With TM, we obtain for orthorhombic MoPt$_2$ (space group Immm) (at 4 GPa) a volume per atom of 14.8 A^3/atom. In the lab, MoPt2 (Immm) at ambient pressure shows a volume of 15.06 Å³/atom (diffraction).
Calculations on cubic Sr$_6$N$_2$BiSb (space group Fm$\bar{3}$m) with PET-OMAD-S+D3(BJ) (machine-learned potential) yield a volume per atom of 26.1 A^3/atom.
Calculations on monoclinic KAuPSe$_3$ (space group C2/m) (+1.2% uniaxial strain along [100]) with MACE-MPA-0 (machine-learned potential) yield a volume per atom of 28.5 A^3/atom.
With PET-OMat-S (machine-learned potential), we obtain for monoclinic Zr$_2$TiWN$_4$ (space group C2/m) (-1.5% biaxial strain in the (100) plane) a volume per atom of 10.8 A^3/atom.